Computed values

rhombohedral O₆ScY₃ (R3, no. 146)
functional: r2SCAN meta-GGA
density: 4.92 g/cm^3
E_compound − E_competing phases: 61 meV atom⁻¹
cohesive energy per atom: 7.15 eV atom⁻¹

orthorhombic Mg₂Ni₃Sb₃V (Imm2, no. 44)
functional: HSE06 hybrid DFT
calculated electronic band gap: 0.47 eV

rhombohedral MoNaO₂ (R3̄m, no. 166)
functional: Slack's formula on r²SCAN+U's elastic constants
lattice thermal conductivity at 300 K from the Slack model: 15.2 W/(m K)

Ba3Co2Si2F4 (I4/mmm), no spin
functional: r2SCAN meta-GGA
bulk elastic modulus: 73 GPa

orthorhombic Sc₂Si (Pnma, no. 62)
functional: r2SCAN meta-GGA
density: 3.19 g/cm^3
E_compound − E_competing phases: 58 meV atom⁻¹
cohesive energy per atom: 4.90 eV atom⁻¹
electronic density of states at the Fermi level N(EF): 0.45 per eV per atom

C₂Ca-II
functional: HSE06 hybrid DFT
calculated minimum direct band gap: 4.02 eV
density: 2.20 g/cm^3
E_compound − E_competing phases: 95 meV atom⁻¹
expt.: density = 2.17 g/cm³ (II, X-ray density)

trigonal AlO₆SbSi (P312, no. 149)
functional: AFQMC on cohesion (against r²SCAN)
auxiliary-field quantum Monte Carlo correction to the cohesive energy: -0.01 eV atom⁻¹

trigonal Cr₂Se₆V₃ (P3̄1m, no. 162)
functional: r2SCAN meta-GGA
density: 5.75 g/cm^3
cohesive energy per atom: 4.24 eV atom⁻¹

SiF4 (I-43m)
functional: optB86b-vdW
density: 2.20 g/cm^3
E_compound − E_competing phases: -3131 meV atom⁻¹
expt.: density = 2.12 g/cm³ (cubic)

orthorhombic AsBe₄KSe₃ (Amm2, no. 38)
functional: r²SCAN+rVV10
cell volume per atom: 21.4 Å3/atom

orthorhombic CoNiO₆Pt₂ (Cmmm, no. 65)
functional: HSE06 hybrid DFT
cell volume per atom: 10.5 Å3/atom

rhombohedral Fe₂GaMoO₆ (R3, no. 146)
functional: r²SCAN+U
formation energy from the elements: -1.84 eV atom⁻¹

tetragonal GaMgRh (P4/nmm, no. 129)
functional: DFT (PBEsol)
density: 6.34 g/cm^3
electronic density of states at the Fermi level N(EF): 0.25 per eV per atom

FeCr4VS8 (P2/m)
functional: r2SCAN meta-GGA
largest atomic magnetic moment: 3.30 μ_B
magnetisation μ0M: 0.00 T
energy advantage of parallel spin alignment over the best alternative arrangement: -94 meV per magnetic atom

La4C3 (I-43d)
functional: r2SCAN meta-GGA
cell volume per atom: 22.0 Å3/atom

SrCoGe2O6 (R3)
functional: r²SCAN+U
density: 4.98 g/cm^3
E_compound − E_competing phases: 37 meV atom⁻¹

monoclinic KO₈V₄ (C2/m, no. 12)
functional: r²SCAN+U
density: 4.22 g/cm^3
E_compound − E_competing phases: -2 meV atom⁻¹

monoclinic RhS₆Sn₂Tl (C2/m, no. 12), start: r²SCAN
functional: G0W0@r²SCAN
minimum direct band gap Eg (G0W0 on r2SCAN): 2.19 eV
lowest direct bandgap relative to the fundamental bandgap (one-shot GW from r2SCAN): 0.28 eV

monoclinic IrNiPS₃ (P2₁, no. 4)
functional: r²SCAN+rVV10
net magnetic moment μ: 0.00 μ_B/atom

tetragonal LaN₂V (P4/mmm, no. 123)
functional: DFT (PBE)
largest atomic magnetic moment: 0.51 μ_B
magnetisation μ0M: 0.00 T
magnitude of the spin polarization at the Fermi level: 0.0 %
energy advantage of parallel spin alignment over the best alternative arrangement: -12.9 meV per magnetic atom

tetragonal Au₂BaO₄ (I4₁/a, no. 88)
functional: r2SCAN meta-GGA
cell volume per atom: 15.4 Å3/atom
expt.: volume = 15.14 Å³/atom (diffraction)

orthorhombic Cl₃KNi (Imma, no. 74)
functional: r²SCAN+U
net magnetic moment μ: 0.00 μ_B/atom

tetragonal Ba₂Nb₅O₈ (P4/mmm, no. 123)
functional: r2SCAN meta-GGA
cell volume per atom: 14.1 Å3/atom

monoclinic BiCl₆Lu (C2, no. 5)
functional: HSE06 hybrid DFT
calculated electronic band gap: 5.01 eV